At the SOGGA level, tetragonal C2Y (biaxial ε∥ = +1%, (001) plane) shows a DOS within ~0.2 eV of EF of 0.251 states/eV per atom, a mean Fermi speed of 9.460 10⁵ m/s, a strain energy of 2.161 meV/atom and a mean in-plane stress (negative in compression) of 2.684 GPa.
According to r2SCAN, C54 Si2Ti (under uniaxial strain of +1.2% in the [001] direction) has a DOS within ~0.2 eV of EF of 0.356 states/eV per atom, a direction-averaged Drude plasma frequency of 5.304 eV, a bulk resistivity × MFP, directional mean of 11.94 10⁻¹⁶ Ω m² and an applied uniaxial stress (σ > 0 for tension) of 4.576 GPa. Experimentally, unstrained Si2Ti (Fddd) has a plasma energy of 4.2 eV (Drude fit to optical constants).
According to AM05, GaLa3 (I4/mmm, #139) has a DOS within ~0.2 eV of EF of 1.220 states/eV per atom and a mean Fermi speed of 3.960 10⁵ m/s.
At the LDA level, ordered In0.75Al0.25P0.25As0.75 (Cm, #8) (remark: doubtful: it includes the strain energy of another functional's geometry) shows a formation energy per atom of -0.3 eV/atom.
According to r2SCAN, SiC3 (P31m) has an isotropic shear modulus μ (Hill approximation) of 279.3 GPa, an E_VRH of 637.0 GPa, a largest normal-mode wavenumber at the simulation cell's Brillouin-zone center of 1086 cm-1, a ΔE_mix vs. P63/mmc Si and P63/mmc C of 255.4 meV/atom, a Poisson's ratio from the Hill-averaged bulk and shear moduli of 0.140 and an empirical-model Hv of 42.17 GPa.
At the GFN1-xTB (tight binding) level, Sn2GeSi2 (R-3m) (+1.6% biaxial strain in the (0001) plane) shows a frequency of the lowest Γ-point optical mode (negative values denote imaginary frequencies) of 18.26 cm-1.
At the SOGGA level, InN4Sc2Y (P4/mmm, #123) (+2% (001) biaxial strain, out-of-plane dimension fixed) shows a strain energy of 12.90 meV/atom and a mean in-plane stress (negative in compression) of 8.176 GPa.
According to BEEF-vdW, NbRh (P4/mmm, #123) has a frequency of the lowest Γ-point optical mode (negative values denote imaginary frequencies) of 150.4 cm-1.